Calculated properties

NiGe (space group P2₁3), uniaxially strained by -1% along [111]; PBEsol; atomic volume: 12.6 Å³ per atom; vs measured: unstrained NiGe (Pnma): volume 13.40 Å³/atom (diffraction)
Ca4Ni4Ga (space group C2/m); HSE06; density of states within about 0.2 eV of the Fermi energy: 0.384 states/eV per atom